When MgI2 (P-3m1) is measured, the volume is 34.18 Å³/atom (150 K, diffraction).
Q: What does rev-vdW-DF2 give for MgI2 (P6_3mc)?
A: The volume is 34 Å³ per atom.

Task: estimate the DFT (r2SCAN) result for HfRh2Co (P4/mmm).
Answer: formation energy -0.6 eV per atom

Task: estimate the hybrid DFT (HSE06) result for Zn3GeN (Pm-3m).
Answer: lowest optical phonon at the zone centre (negative if imaginary) -63.38 cm⁻¹

Task: estimate the rVV10 result for SnPbSeTe (Pmn2_1).
Answer: lowest optical phonon at the zone centre (negative if imaginary) 15.16 cm⁻¹

Q: What does HSE12 give for Na2MnSnS4 (I-4) (on the lattice of Na2MnSnSe4)?
A: The largest spin moment on one atom is 4.482 μB.

Q: What does DFT-PBEsol give for In3Al2N3P2 (Cm)?
A: The volume is 17 Å³ per atom.

Experiment gives Sn0.25Ge0.75S (Pnma) a band gap of 1.4 eV (nanostructure, diffuse reflectance).
Task: estimate the GW (G₀W₀@PBEsol) result for ordered Sn0.25Ge0.75S (Pm) (keeping the SnGe3Se4 lattice).
Answer: calculated band gap 1.8 eV

Q: What does r2SCAN+D4 give for Ga2S2Te (I4_1md)?
A: The formation energy is -0.7 eV per atom.

Q: What does DFT (r2SCAN) give for Ga2Al2NSb3 (Cm)?
A: The density is 5.077 g/cm³, the mean distance to the nearest neighbour is 2.311 Å, the lattice constant a is 13.37 Å, the lattice constant b is 3.995 Å, the lattice constant c is 7.135 Å and the β of the conventional cell is 100.6 °.

Task: estimate the hybrid DFT (HSE06) result for LT-ZrMo2O8 (ε_[001] = +1%, uniaxial).
Answer: calculated smallest direct gap 4.798 eV

Task: estimate the DFT-PBEsol result for WZr3Si3Ge (Pm).
Answer: bulk modulus 163 GPa

Q: What does DFT (LDA) give for LiTaIrGa (F-43m)?
A: The volume is 14 Å³ per atom.

Task: estimate the DFT-PBEsol result for ordered Cd0.5Hg0.5S (I-42d).
Answer: volume 25 Å³ per atom

Q: What does DFT (r2SCAN) give for Ti2Ge2O7 (C2/m) (keeping the Ti2Si2O7 lattice) (remark: doubtful: it relaxed to a cell whose proportions differ from the given one's by over 8%; without LO-TO splitting)?
A: The highest zone-center phonon frequency is 1107 cm⁻¹.

Task: estimate the DFT (LDA) result for Ta2CoAl3 (R-3m) (pressurized to 2.5 GPa).
Answer: volume 14 Å³ per atom

Experiment gives BaNiGe (Pnma) a = 5.969, b = 4.195, c = 11.993 Å (293 K, diffraction, on the paper's own axes).
Q: What does DFT (r2SCAN) give for BaNiGe (Pnma)?
A: The density is 5.658 g/cm³, the mean distance to the nearest neighbour is 2.592 Å, the lattice constant a is 7.734 Å, the lattice constant b is 4.193 Å, the lattice constant c is 9.726 Å and the mean distance from the Ni site to its 4 nearest neighbours is 2.386 Å.

Task: estimate the DFT (LDA) result for AgBiOSe (P4/nmm) (biaxial ε_∥ = +1.5%, (110) plane) (remark: without LO-TO splitting).
Answer: highest zone-center phonon frequency 420 cm⁻¹

Task: estimate the hybrid DFT (HSE06) result for NbO (Pm-3m) (pressurized to 7.5 GPa).
Answer: density of states within about 0.2 eV of the Fermi level 0.254 states/eV per atom

Q: What does hybrid DFT (HSE06) give for PdSe (P4_2/mmc)?
A: The density of states within about 0.2 eV of the Fermi level is 0.050 states/eV per atom.

Q: What does DFT-PBEsol give for HfTaTi3Ir (R3m)?
A: The density of states within about 0.4 eV of the Fermi level is 0.966 states/eV per atom, the highest zone-centre vibration of the computed cell is 395.8 cm⁻¹ and the energy of mixing from Ta2Ti3Ir and Hf2Ti3Ir in the R-3m structure is -0.036 meV/atom.

Experiment gives Mn2CoSn (F-43m) a saturation moment per atom of 0.745 μB (polycrystal, 5 K, SQUID).
Task: estimate the SCAN result for Mn2CoSn (F-43m).
Answer: net magnetic moment 2.3 μB per atom

Task: estimate the LDA (VWN) result for Ca2PdIn (P4/mmm).
Answer: density of states within about 0.2 eV of the Fermi level 0.502 states/eV per atom and mean Fermi velocity 6.391 10⁵ m/s

Q: What does SCAN+rVV10 give for PtTeF2 (P2_1/m) (remark: doubtful: it includes the strain energy of another functional's geometry)?
A: The formation energy is -1.3 eV per atom.

Q: What does BEEF-vdW give for Mo2PtRh (P4/mmm)?
A: The density of states within about 0.2 eV of the Fermi level is 0.771 states/eV per atom and the mean Fermi velocity is 4.387 10⁵ m/s.